GaN, on the lattice of AlN by GW (G0W0@PBE) => calculated smallest direct gap 3.627 eV [observed: unstrained GaN (P63mc): band gap = 3.34 eV]
Ag₂ClBr (space group R-3m), +3% biaxial strain in the (0001) plane by PBE0@PBE => calculated smallest direct gap 2.816 eV
HfSSe (space group P3m1), +4.5% shear strain between [1-100] and [11-20] by GW (G0W0@PBE) => calculated smallest direct gap 2.099 eV
HfGe₂SiO₈ (space group C2) by HSE06@PBE => calculated smallest direct gap 6.219 eV
Mo₄SSeTe₆ (space group Pm), +1.5% uniaxial strain along [010], other dimensions held by HSE06@PBE => calculated smallest direct gap 1.321 eV
Al₃GaP₄ (space group Cm), +3.6% uniaxial strain along [010] by HSE06@PBE => calculated smallest direct gap 2.164 eV
SiGe (space group Pmna), +3% shear strain between [100] and [010] by GFN1-xTB (tight binding) => calculated smallest direct gap 0.305 eV
TiGe₂S₂O₄ (space group P1), on the lattice of SnGe2S2O4 by GGA-PBEsol => calculated smallest direct gap 2.333 eV